Compound; Space group; Case; lab value; Method; Result
GaCu2Y3; P-3m1, #164; -; -; r2SCAN+rVV10; cell volume per atom 21.3 A^3/atom
WV4Ti; C2/m, #12; -; -; DFT (r2SCAN); formation enthalpy -0.02 eV per atom
TlBaVO4; Pnma; (001) surface; -; r2SCAN+rVV10; "ionisation potential from a semi-local functional 4.77 eV; electron affinity E_ea calculated with a semilocal XC functional 1.01 eV"
skippenite (Bi2TeSe2); R-3m; -; Bi2TeSe2 (alloy, R-3m): band gap 0.25 eV (ARPES at 10-80 K); hybrid DFT (HSE06); calculated band gap E_g 1.19 eV